1. PtCoB (Ima2, No. 46), cell parameters taken from CoNiB: BLYP electronic DOS in a window of about ±0.2 eV centered on the Fermi energy 0.775 states/eV per atom
2. W2MoO9 (Cmmm), +1.2% biaxial strain in the (001) plane: DFT-PBE strain energy E_s 5.487 meV per atom, mean in-plane normal stress in the tension-positive convention 5.020 GPa
3. Al2Cu2Ti3 (I4mm, No. 107): MACE-MPA-0 (machine-learned potential) formation energy from the elements -0.26 eV per atom
4. Hg3PAs (P-6m2, No. 187): SevenNet-l3i5 (machine-learned potential) formation energy from the elements 0.23 eV per atom
5. PtTiS2Se2 (Pm, No. 6): SevenNet-l3i5+D3(BJ) (machine-learned potential) modulus of rigidity (Hill average) 21.38 GPa, E_VRH 56.87 GPa, Poisson's ratio (Voigt–Reuss–Hill average) 0.330
6. SnS2 (tin disulfide) (Fd-3m, No. 227), +1.5% biaxial strain parallel to (001): DFT-PBE effective mass of electrons 0.46 mₑ
7. Ge2Sc2Te5 (P-3m1, No. 164), biaxially strained by +2% in the (0001) plane, cell otherwise fixed: DFT (r2SCAN) calculated band-gap energy 0.81 eV
8. ZrNiLi2O4 (C2/m, No. 12): DFT (r2SCAN) total magnetic moment per atom 0.25 μ_B/atom
9. ordered In0.5Al0.25Ga0.25N (Cm, No. 8), biaxially strained by +1% in the (100) plane, cell otherwise fixed: HSE06@PBE calculated band-gap energy 1.77 eV
10. Al4YN5 (C2/m, No. 12): MACE-MPA-0 (machine-learned potential) formation energy from the elements -1.19 eV per atom
11. NbErC2 (R-3m, No. 166): MACE-MPA-0 (machine-learned potential) formation energy from the elements -0.53 eV per atom
12. ordered Ge0.75Si0.25 (C2/m, No. 12), +3% uniaxial deformation along [001]: DFT-PBE V/N 23.5 Å³ per atom
13. ordered Ge2.5Si0.5N4 (R-3m, No. 166): PET-OMat-S (machine-learned potential) compression modulus 214 GPa
14. face-centered cubic tungsten: PET-MAD-S 1.6 (machine-learned potential) V/N 16.1 Å³ per atom; vs lab value: W (Im-3m): volume 15.85 Å³/atom (diffraction)
15. CdS (P63/mmc), at 3 GPa: DFT-PBE (remark: doubtful) static relative permittivity 28.5; vs lab value: CdS (P63mc) at ambient pressure: static permittivity 9.53 (single crystal, SAW substrate)
16. ZnBa2N2 (I4/mmm, No. 139), -1% biaxial strain parallel to (100): MACE-MPA-0 (machine-learned potential) lowest zone-centre optic mode frequency (negative when imaginary) 72.45 1/cm
17. CdI2-type hafnium disulfide, +2% biaxial strain parallel to (0001): PET-OMat-S+D3(BJ) (machine-learned potential) strain energy E_s 8.770 meV per atom, mean in-plane normal stress in the tension-positive convention 3.213 GPa
18. Ni3Hf2Si4 (Cmce, No. 64), +1% biaxial strain parallel to (001): PW91 electronic DOS in a window of about ±0.4 eV centered on the Fermi energy 0.413 states/eV per atom
19. GaIn2PAs2 (Imm2, No. 44): vdW-DF-C09 (remark: without LO-TO splitting) ω_max(Γ) 316 1/cm
20. Li3SbTe4 (Pm-3m, No. 221): PET-OMat-S (machine-learned potential) (remark: without LO-TO splitting) ω_max(Γ) 265 1/cm
21. CuAg2Co5 (P3m1, No. 156): EAM (force field) lowest zone-centre optic mode frequency (negative when imaginary) 35.44 1/cm
22. SnHfSr2O6 (I4/m, No. 87): MACE-MPA-0 (machine-learned potential) (remark: without LO-TO splitting) ω_max(Γ) 744 1/cm
23. TaLaN2O (Fmmm, No. 69): SCAN (remark: doubtful: it includes the strain energy of another functional's geometry) formation energy from the elements -2.23 eV per atom
24. Al6MoTi (C2/m, No. 12): MS2 (remark: doubtful: it includes the strain energy of another functional's geometry) formation energy from the elements -0.36 eV per atom
25. MgCaNH (I41md, No. 109), biaxially strained by +1.5% in the (100) plane, cell otherwise fixed: PBE+D3(BJ) calculated band-gap energy 1.54 eV
26. ordered GaTe0.25Se0.75 (P2/m, No. 10), +1.5% biaxial strain parallel to (001): PET-MAD-S 1.6+D3(BJ) (machine-learned potential) strain energy E_s 3.838 meV per atom, mean in-plane normal stress in the tension-positive convention 1.542 GPa
27. CsGeCl3 (cesium germanium chloride) (Pm-3m, No. 221), cell parameters taken from CsGeBr3: HSE06@PBE calculated band-gap energy 2.18 eV
28. Hf2Si3C5 (R3m, No. 160): r2SCAN+rVV10 (remark: doubtful: it includes the strain energy of another functional's geometry) formation energy from the elements 0.37 eV per atom
29. Rb5Cl3Br2 (Immm): optB88-vdW V/N 37.8 Å³ per atom
30. Bi2Al4O9 (Pbam), -0.75% biaxial strain in the (001) plane: DFT-PBEsol longest O–X distance (X = first-shell neighbor) 2.168 Å, lattice strain Δd/d_0 of the (001) planes 0.407 %
31. SnMgO2 (Pm, No. 6): rev-vdW-DF2 calculated band-gap energy 1.24 eV
32. Sn2CuAu (P-3m1, No. 164): TPSS (remark: doubtful: it includes the strain energy of another functional's geometry) formation energy from the elements -0.10 eV per atom